Within PET-MAD-S 1.6+D3(BJ) (machine-learned potential), rhombohedral GaInSSe in R3m, rhombohedral is found to have a shear modulus (Hill average) of 19.52 GPa, a Young's modulus (Hill average) of 49.14 GPa, an elastic constant C11 of 87.48 GPa, an elastic constant C12 of 26.91 GPa, an elastic constant C13 of 12.31 GPa and an elastic constant C33 of 46.89 GPa. orthorhombic ZnMg2SiO5 in Cmme, orthorhombic was studied in SevenNet-l3i5 (machine-learned potential), where its shear modulus (Hill average) equals 63.58 GPa, its Young's modulus (Hill average) equals 166.1 GPa, its highest zone-centre vibration of the computed cell equals 971.8 cm⁻¹, its Poisson's ratio (Hill average) equals 0.306, its longitudinal speed of sound in a polycrystal equals 7.753 km/s and its transverse speed of sound in a polycrystal equals 4.100 km/s. orthorhombic RuMoN2 in Pnnm, orthorhombic was studied in PET-MAD-S 1.6 (machine-learned potential), where its shear modulus (Hill average) equals 126.1 GPa, its Young's modulus (Hill average) equals 330.5 GPa, its Poisson's ratio (Hill average) equals 0.310, its longitudinal speed of sound in a polycrystal equals 6.957 km/s, its transverse speed of sound in a polycrystal equals 3.647 km/s and its elastic Debye temperature equals 566.5 K. Within SevenNet-l3i5 (machine-learned potential), orthorhombic NiPdSi2 in Pmm2, orthorhombic (remark: doubtful: it relaxed to a cell whose proportions differ from the given one's by over 8%) is found to have a shear modulus (Hill average) of 37.52 GPa, a Young's modulus (Hill average) of 105.2 GPa, a Poisson's ratio (Hill average) of 0.402, a longitudinal speed of sound in a polycrystal of 5.675 km/s, a transverse speed of sound in a polycrystal of 2.296 km/s and an elastic Debye temperature of 330.0 K. hexagonal Ni3Ge2 in P-6m2, hexagonal was studied in PET-OMat-S (machine-learned potential), where its shear modulus (Hill average) equals 49.79 GPa, its Young's modulus (Hill average) equals 135.2 GPa, its elastic constant C11 equals 237.2 GPa, its elastic constant C12 equals 151.0 GPa, its elastic constant C13 equals 93.62 GPa and its elastic constant C33 equals 275.0 GPa. Within MACE-MPA-0 (machine-learned potential), monoclinic LiNa2N3C3O3 in Cm, monoclinic (remark: doubtful: the cell is unstable against strain in DFT) is found to have a shear modulus (Hill average) of 8.55 GPa, a Young's modulus (Hill average) of 23.16 GPa, a Poisson's ratio (Hill average) of 0.354, a longitudinal speed of sound in a polycrystal of 4.671 km/s, a transverse speed of sound in a polycrystal of 2.220 km/s and an elastic Debye temperature of 306.5 K. Within MACE-MPA-0 (machine-learned potential), trigonal B6N3As2P in P31m, trigonal is found to have a shear modulus (Hill average) of 88.64 GPa, a Young's modulus (Hill average) of 230.4 GPa, a highest zone-centre vibration of the computed cell of 834.9 cm⁻¹, a Poisson's ratio (Hill average) of 0.300, a Vickers hardness (empirical estimate) of 13.38 GPa and a longitudinal speed of sound in a polycrystal of 8.676 km/s. Within PET-OMat-S (machine-learned potential), CoNiIn2 in P4/mmm is found to have a shear modulus (Hill average) of 38.39 GPa, a Young's modulus (Hill average) of 103.6 GPa, an elastic constant C11 of 138.6 GPa, an elastic constant C12 of 101.7 GPa, an elastic constant C13 of 103.7 GPa and an elastic constant C33 of 140.1 GPa. Within DFT-PBEsol, ZrTiO4 in Pmc21 is found to have a shear modulus (Hill average) of 22.61 GPa and a Young's modulus (Hill average) of 57.59 GPa. In experiments on ZrTiO4 (alloy, Pbcn), the Young's modulus is 161 GPa (impulse excitation on ceramics of several porosities). orthorhombic TaTiGe2Si2 in F222, orthorhombic was studied in MACE-MPA-0 (machine-learned potential), where its shear modulus (Hill average) equals 117.9 GPa, its Young's modulus (Hill average) equals 287.2 GPa, its Poisson's ratio (Hill average) equals 0.218, its longitudinal speed of sound in a polycrystal equals 6.464 km/s, its transverse speed of sound in a polycrystal equals 3.883 km/s and its elastic Debye temperature equals 515.9 K. Within PET-OMAD-S+D3(BJ) (machine-learned potential), monoclinic Mo2W2Te3SSe4 in Pm, monoclinic is found to have a shear modulus (Hill average) of 40.45 GPa, a Young's modulus (Hill average) of 102.2 GPa, a highest zone-centre vibration of the computed cell of 395.5 cm⁻¹, an energy of mixing from WMoS2Se2 and WMoTe2Se2 in the Pm structure of 4.954 meV/atom and a Poisson's ratio (Hill average) of 0.263. Within MACE-MPA-0 (machine-learned potential), triclinic W2Mg5CaO12 in P-1, triclinic is found to have a shear modulus (Hill average) of 67.92 GPa, a Young's modulus (Hill average) of 173.5 GPa, a highest zone-centre vibration of the computed cell of 804.0 cm⁻¹, an energy of mixing from Ca3WO6 and Mg3WO6 in the P21/c structure of 30.49 meV/atom, a Poisson's ratio (Hill average) of 0.277 and a longitudinal speed of sound in a polycrystal of 6.476 km/s. rhombohedral Ga2In3P3As2 in R3m, rhombohedral was studied in MACE-MPA-0 (machine-learned potential), where its shear modulus (Hill average) equals 28.26 GPa, its Young's modulus (Hill average) equals 74.05 GPa, its elastic constant C11 equals 110.7 GPa, its elastic constant C12 equals 45.82 GPa, its elastic constant C13 equals 37.23 GPa and its elastic constant C33 equals 122.8 GPa. tetragonal LaLiSb2 in P4/nmm, tetragonal was studied in SevenNet-0 (machine-learned potential), where its shear modulus (Hill average) equals 21.60 GPa, its Young's modulus (Hill average) equals 56.59 GPa, its elastic constant C11 equals 93.81 GPa, its elastic constant C12 equals 51.08 GPa, its elastic constant C13 equals 33.18 GPa and its elastic constant C33 equals 53.18 GPa. Within EAM (force field), FeCoNi in P2/m is found to have a shear modulus (Hill average) of 56.08 GPa and a Young's modulus (Hill average) of 150.1 GPa. Measurements on FeCoNi (alloy, Fm-3m) find a Young's modulus of 174 GPa (isotropic average from single-crystal sound velocities). Measurements on FeCoNi (Fm-3m) find a shear modulus of 60 GPa (polycrystal). monoclinic AlGa3Mg2O8 in Cm, monoclinic was studied in SevenNet-0 (machine-learned potential), where its shear modulus (Hill average) equals 75.11 GPa and its Young's modulus (Hill average) equals 195.4 GPa. orthorhombic PdKCsBr4 in Pmmm, orthorhombic was studied in DFT (r2SCAN), where its shear modulus (Hill average) equals 6.17 GPa, its Young's modulus (Hill average) equals 15.65 GPa, its highest zone-centre vibration of the computed cell equals 244.0 cm⁻¹ and its energy of mixing from K2PdBr4 and Cs2PdBr4 in the P4/mmm structure equals 5.212 meV/atom. TaNb4N5 in I4/m was studied in PET-MAD-S 1.6 (machine-learned potential), where its shear modulus (Hill average) equals 109.4 GPa, its Young's modulus (Hill average) equals 288.7 GPa, its elastic constant C11 equals 452.2 GPa, its elastic constant C12 equals 201.6 GPa, its elastic constant C13 equals 116.8 GPa and its elastic constant C33 equals 626.0 GPa. Within MACE-MPA-0 (machine-learned potential), orthorhombic TaHfSi in Fmmm, orthorhombic is found to have a shear modulus (Hill average) of 87.62 GPa, a Young's modulus (Hill average) of 226.1 GPa, a Poisson's ratio (Hill average) of 0.290, a longitudinal speed of sound in a polycrystal of 4.893 km/s, a transverse speed of sound in a polycrystal of 2.661 km/s and an elastic Debye temperature of 341.5 K. CuAu-ordered Ga2SbAs in P-4m2, tetragonal was studied in DFT-PBEsol, where its shear modulus (Hill average) equals 35.20 GPa, its Young's modulus (Hill average) equals 88.31 GPa, its energy of mixing from GaSb and GaAs in the F-43m structure equals 31.08 meV/atom, its longitudinal speed of sound in a polycrystal equals 4.425 km/s, its transverse speed of sound in a polycrystal equals 2.540 km/s and its elastic Debye temperature equals 285.1 K. Within SevenNet-0 (machine-learned potential), cubic PdSeS in P2_13, cubic is found to have a shear modulus (Hill average) of 7.12 GPa, a Young's modulus (Hill average) of 20.73 GPa, a highest zone-centre vibration of the computed cell of 233.5 cm⁻¹, a Poisson's ratio (Hill average) of 0.457, a longitudinal speed of sound in a polycrystal of 3.738 km/s and a transverse speed of sound in a polycrystal of 1.053 km/s. Within PET-OMat-S (machine-learned potential), GeSi3C3Sn in P3m1 is found to have a shear modulus (Hill average) of 78.73 GPa, a Young's modulus (Hill average) of 196.2 GPa, an elastic constant C11 of 215.7 GPa, an elastic constant C12 of 69.03 GPa, an elastic constant C13 of 76.53 GPa and an elastic constant C33 of 299.1 GPa. trigonal MnCdTe2 in P-3m1, trigonal was studied in MACE-MPA-0 (machine-learned potential) (remark: not the ground state), where its shear modulus (Hill average) equals 11.97 GPa, its Young's modulus (Hill average) equals 33.18 GPa, its elastic constant C11 equals 64.35 GPa, its elastic constant C12 equals 40.70 GPa, its elastic constant C13 equals 38.48 GPa and its elastic constant C33 equals 70.22 GPa. zinc-blende gallium monophosphide was studied in GFN1-xTB (tight binding), where its shear modulus (Hill average) equals 37.02 GPa, its Young's modulus (Hill average) equals 94.25 GPa, its elastic constant C11 equals 104.3 GPa, its elastic constant C12 equals 51.71 GPa, its elastic constant C44 equals 46.52 GPa and its highest zone-centre vibration of the computed cell equals 314.7 cm⁻¹. Measurements on it find a shear modulus of 56 GPa (polycrystal, 298 K), a Young's modulus of 140 GPa, a C11 of 140.5 GPa (quoted from Yogurtcu et al. 1981), a C12 of 62.53 GPa (zincblende, single crystal, 300 K, n-type, 1-8e16 cm-3) and a C44 of 70.47 GPa (zincblende, single crystal, 300 K, n-type, 1-8e16 cm-3). Within PET-MAD-S 1.6 (machine-learned potential), monoclinic WMo3Zr2N6 in Cm, monoclinic is found to have a shear modulus (Hill average) of 142.1 GPa, a Young's modulus (Hill average) of 360.8 GPa, a highest zone-centre vibration of the computed cell of 548.5 cm⁻¹, an energy of mixing from ZrMo2N3 and ZrW2N3 in the Cmc21 structure of -2.048 meV/atom, a Poisson's ratio (Hill average) of 0.269 and a longitudinal speed of sound in a polycrystal of 6.918 km/s. orthorhombic InSc2N3 in Immm, orthorhombic was studied in PET-OMat-S (machine-learned potential), where its shear modulus (Hill average) equals 115.1 GPa, its Young's modulus (Hill average) equals 284.4 GPa, its Poisson's ratio (Hill average) equals 0.236, its longitudinal speed of sound in a polycrystal equals 7.656 km/s, its transverse speed of sound in a polycrystal equals 4.502 km/s and its elastic Debye temperature equals 648.4 K. rhombohedral Al4CuPt3 in R3, rhombohedral was studied in PET-OMAD-S (machine-learned potential), where its shear modulus (Hill average) equals 60.52 GPa, its Young's modulus (Hill average) equals 161.8 GPa, its elastic constant C11 equals 252.3 GPa, its elastic constant C12 equals 125.8 GPa, its elastic constant C13 equals 123.4 GPa and its elastic constant C33 equals 237.9 GPa. tetragonal Co2Rh2Ru in I4/mmm, tetragonal was studied in PET-OMat-S (machine-learned potential), where its shear modulus (Hill average) equals 131.9 GPa, its Young's modulus (Hill average) equals 323.2 GPa, its elastic constant C11 equals 399.8 GPa, its elastic constant C12 equals 62.03 GPa, its elastic constant C13 equals 137.6 GPa and its elastic constant C33 equals 293.9 GPa. monoclinic GaLuO3 in C2/m, monoclinic was studied in DFT-PBEsol, where its shear modulus (Hill average) equals 57.10 GPa and its Young's modulus (Hill average) equals 150.8 GPa. tetragonal K4SeS in P4/mmm, tetragonal was studied in DFT-PBE, where its shear modulus (Hill average) equals 9.00 GPa, its Young's modulus (Hill average) equals 22.97 GPa, its energy of mixing from K2Se and K2S in the Fm-3m structure equals 3.116 meV/atom, its Poisson's ratio (Hill average) equals 0.276, its longitudinal speed of sound in a polycrystal equals 3.798 km/s and its transverse speed of sound in a polycrystal equals 2.114 km/s. monoclinic InAl3O6 in Pc, monoclinic was studied in SevenNet-0 (machine-learned potential), where its shear modulus (Hill average) equals 98.31 GPa, its Young's modulus (Hill average) equals 252.5 GPa, its highest zone-centre vibration of the computed cell equals 714.8 cm⁻¹, its energy of mixing from In2O3 and Al2O3 in the Pbcn structure equals 37.83 meV/atom, its Poisson's ratio (Hill average) equals 0.284 and its longitudinal speed of sound in a polycrystal equals 7.968 km/s. Within PET-OMAD-S+D3(BJ) (machine-learned potential), rhombohedral Zn2AsBr in R3m, rhombohedral is found to have a shear modulus (Hill average) of 16.27 GPa, a Young's modulus (Hill average) of 43.04 GPa, an elastic constant C11 of 97.09 GPa, an elastic constant C12 of 52.90 GPa, an elastic constant C13 of 12.59 GPa and an elastic constant C33 of 50.84 GPa.